## monoclinic AsGa3O12P2 [C2], -0.8% isotropic strain within the (100) plane
rVV10 results
computed lowest direct band-gap energy E_dir: 3.856 eV

## HfZrTi2O8 [Pm], +1.6% biaxial strain in the (001) plane
HSEsol results
computed lowest direct band-gap energy E_dir: 4.870 eV

## TiGeSi [C2/c], -1% uniaxial strain along [001]
MACE-MPA-0 (machine-learned potential) results
cell volume per atom: 15.0 A^3/atom

## monoclinic AlGa2Sb3 [Pm], uniaxial strain ε = -1% along [001]
r2SCAN results
computed bandgap energy: 0.60 eV

## orthorhombic BaHf2O6Sr [Cmmm]
r2SCAN results
ΔHf: -3.63 eV per atom

## face-centered cubic antimony
PBE results
cell volume per atom: 27.5 A^3/atom
experiment: volume 24.49 Å³/atom (diffraction)

## LiAgB2Si2 [P-3m1]
PBE results
density ρ: 3.902 g/cm^3
average nearest-neighbor distance: 2.253 Å
a-axis lattice constant: 3.436 Å
unit-cell parameter c: 8.018 Å
mean distance d_avg of the 12 nearest atoms from the Ag site: 2.912 Å

## hexagonal BaMnO3 (barium manganite) [P6_3mc], ferromagnetic order
PBEsol results
net magnetization: 0.60 μB/atom

## orthorhombic HfN3VZr [Imm2], biaxially strained by +2% in the (001) plane, cell otherwise fixed
PBEsol results
average nearest-neighbor distance: 2.196 Å
shortest N nearest-neighbour distance: 2.181 Å
maximum first-shell bond length around nitrogen: 2.287 Å

## cubic MnSe (manganese selenide) [F-43m], AFM, alternating (111) planes
LDA results
density ρ: 5.123 g/cm^3
average nearest-neighbor distance: 2.347 Å
experiment: MnSe (cubic, Fm-3m): density 5.45 g/cm³ (298 K)

## monoclinic silver carbonate, +4.5% isotropic strain within the (100) plane
vdW-DF-C09 results
cell volume per atom: 12.6 A^3/atom
experiment: unstrained Ag2CO3 (P21/m): volume 12.57 Å³/atom (diffraction)

## trigonal CGe2Si [P3m1], biaxially strained by +3% in the (0001) plane, cell otherwise fixed
GFN1-xTB (tight binding) results
average DOS within approximately ±0.2 eV of the Fermi level: 0.132 states/eV per atom
E_strain: 19.10 meV atom⁻¹
half-trace of the in-plane stress tensor (compression negative): 5.108 GPa

## tetragonal Sc2CH2 [I-4m2]
rev-vdW-DF2 results
effective mass of electrons: 2.11 m_e

## tetragonal AgKO [I4/mmm]
RPBE results
computed lowest direct band-gap energy E_dir: 1.714 eV

## hexagonal AlBaSn [P-6m2], lattice fixed to that of BaAlGe
vdW-DF2 results
average DOS within approximately ±0.2 eV of the Fermi level: 0.488 states/eV per atom
mean Fermi velocity ⟨vF⟩: 4.970 10⁵ m/s

## rhombohedral Ga2InN5Sc2 [R-3m]
PBEsol results
computed bandgap energy: 1.54 eV

## rhombohedral CoCuSi4 [R-3m], at p = 8 GPa
PBEsol results
relative volume variation: -4.733 %

## hexagonal CaCo2Pb9 [P6/mmm]
PET-OMat-S (machine-learned potential) results
ΔHf: 0.15 eV per atom

## cubic CaFeH6Mg [F-43m]
LDA results
lowest q = 0 optical phonon frequency ν_opt (minus sign if imaginary): 189.5 cm⁻¹
ε∞ (isotropic average): 5.575
long-wavelength index of refraction (isotropic average): 2.361
linear birefringence (e-ray index minus o-ray index): 0.000

## L12 AuAg3 [Pm-3m]
PBEsol results
ΔHf: -0.04 eV per atom

## orthorhombic MgO2Zn [Pmn2_1], uniaxial strain ε = +3% along [010]
rigid-ion Morse (force field) results
cell volume per atom: 12.3 A^3/atom

## Cs3TaNb2O9 [P4mm]
PBEsol results
lowest q = 0 optical phonon frequency ν_opt (minus sign if imaginary): 36.42 cm⁻¹

## trigonal Mn2Sb2Te5 [P-3m1], nonmagnetic calculation
r2SCAN results
computed bandgap energy: 0.00 eV

## orthorhombic CoKO2 [Cmme], -2% isotropic strain within the (110) plane
PBEsol results
maximum first-shell bond length around cobalt: 1.732 Å
relative change in the (110) interplanar spacing: 0.994 %